First-principles data

- TiWRuC (P63mc): PW91 formation energy from the elements -0.38 eV per atom
- Al2PN (P-4m2): PBE formation energy from the elements -0.73 eV per atom
- Al2NbRu3 (P4/mmm): PBEsol formation energy from the elements -0.59 eV per atom
- zinc-blende ZnS (F-43m): PBEsol formation energy from the elements -0.82 eV per atom; vs expt.: formation enthalpy = -205.98 kJ/mol (sphalerite, 298.15 K)
- vacancy-ordered double perovskite cesium hexachlorotungstate(IV) (Fm-3m): PBE formation energy from the elements -1.46 eV per atom; vs expt.: formation enthalpy = -1446 kJ/mol (298 K, combustion calorimetry)
- AuGaPdSn (P3m1): PBEsol formation energy from the elements -0.35 eV per atom
- TiNb2Ru3 (P4/mmm): r²SCAN formation energy from the elements -0.44 eV per atom
- CdHg3S4 (P-43m): PBE formation energy from the elements -0.29 eV per atom
- CdCSe3 (R-3c): PBEsol formation energy from the elements 0.27 eV per atom
- AlNiRuTa (P4mm): PBE (remark: doubtful: it includes the strain energy of another functional's geometry) formation energy from the elements -0.44 eV per atom
- CsCl-type LaZn: r²SCAN formation energy from the elements -0.33 eV per atom; vs expt.: formation enthalpy = -59.99 kJ/mol (powder, 298 K, solution calorimetry in liquid tin)
- AgCuSn2 (P-3m1): r²SCAN formation energy from the elements 0.05 eV per atom
- CaIn2 (P63/mmc): PET-MAD-S 1.6 (machine-learned potential) formation energy from the elements -0.58 eV per atom
- MoN2W (P3m1): r2SCAN+rVV10+SOC formation energy from the elements -0.21 eV per atom
- AlGa3P4 (P-43m): PBEsol formation energy from the elements -0.45 eV per atom
- BeCd2Se3 (I-4m2): PBEsol formation energy from the elements -0.57 eV per atom